With DFT-PBEsol, we obtain for BaHgF4 (space group R-3m, no. 166) a calculated lowest direct bandgap of 2.343 eV.
Experiment gives Sb4Se3S3 (alloy, Pnma) a band gap of 1.33 eV (nanostructure, optical absorption). Calculations on Sb4Se3S3 (space group Pmn21) (-2.4% biaxial strain in the (010) plane, other dimensions held) with PBE0@PBE yield a calculated lowest direct bandgap of 1.872 eV.
Calculations on Cs2YAsSe (space group P-6m2, no. 187) with DFT-PBE yield a calculated lowest direct bandgap of 0.216 eV.
With PBE0, we obtain for CdZn3SeSTe2 (space group Cm) a calculated lowest direct bandgap of 2.204 eV.